First-principles data

When a neutral Al vacancy in GaAlN2 in P3m1 (36-atom cell) is calculated with PBE+D3(BJ), the net spin magnetisation per cell is 3 Bohr magnetons and the largest atomic spin magnetic moment is 0.240 Bohr magnetons.
We ran MACE-MPA-0+D3(BJ) (machine-learned potential) on the (010) surface plane of monoclinic In$_2$Al$_2$N$_3$P in Cm, No. 8 (film 5.3 angstroms in thickness) and found that its γ$_{surf}$ is 1.44 J/m2.
When the (11$\bar{2}$0) surface plane of rhombohedral CuGaTe$_2$ in R$\bar{3}$m, No. 166 (film 8.1 angstroms in thickness) is calculated with RPBE, the work function φ is 4.65 eV.
When face-centered cubic Co is calculated with MACE-MPA-0 (machine-learned potential), the mean atomic volume is 10.9 Å3/atom. In experiments on it, the volume is 11.17 Å³/atom (diffraction).
When D03 Fe3Co in Fm-3m is calculated with DFT-PBE, the K$_0$ is 190 GPa.
We ran DFT-r2SCAN on a neutral Al vacancy (site 2 of 3) in Ga2Al3Sb5 in Cm (30-atom cell, from the pure elements) (remark: doubtful: it includes the strain energy of another functional's geometry) and found that its energy of formation is 3.00 eV.
We ran rev-vdW-DF2 on a neutral Ta monovacancy in hexagonal TaWSe$_4$ in P$\bar{6}$m2, No. 187 (supercell of 24 atoms) and found that its density of electronic states g(E) within roughly 0.4 eV on either side of the Fermi level is 0.282 states/eV per atom.
We ran DFT-PBEsol on Cu3TaSeS3 in R3m and found that its enthalpy of formation is -0.60 eV atom⁻¹.
When the (0001) surface plane of rhombohedral ordered W$_{0.25}$Mo$_{0.75}$ in R$\bar{3}$m, No. 166 (film 3.7 angstroms in thickness) is calculated with DFT-r2SCAN, the work function φ is 4.08 eV.
We ran DFT-PBE on monoclinic Sc$_3$In$_2$AlN$_6$ in C2/m, No. 12 and found that its enthalpy of formation is -0.96 eV atom⁻¹.
We ran DFT-PBE on monoclinic TlInBi$_2$F$_8$ in Cm, No. 8 and found that its m$_e$* is 0.86 m₀.
When the (10$\bar{1}$0) surface plane of 4H-SiC in P6$_3$mc, No. 186 (hydrogen-terminated film, 8.0 Å thick) is calculated with DFT-PBE, the γ (relative to bulk and molecular H$_2$) is -0.078 J/m2.
When the (110) surface of L10 NiFe in P4/mmm (7.1 Å film) is calculated with DFT-PBE, the work function φ is 4.56 eV.
When the (110) surface plane of orthorhombic tridymite (SiO$_2$) in C222$_1$, No. 20 (film 4.4 angstroms in thickness) is calculated with DFT-PBE, the conduction band minimum below the vacuum level is 2.82 eV. Measurements on SiO2 (amorphous) find an electron affinity of 0.9 eV (300 K, approximate).
When the (110) surface plane of metacinnabar (HgS) (film 10.4 angstroms in thickness) is calculated with PET-OMat-S+D3(BJ) (machine-learned potential), the γ$_{surf}$ is 0.37 J/m2.
We ran DFT-HSE06 on a neutral Cd monovacancy in trigonal CdZn$_2$Se$_3$ in P3m1, No. 156 (supercell of 24 atoms) (remark: doubtful) and found that its net spin magnetisation per cell is 1.999 Bohr magnetons.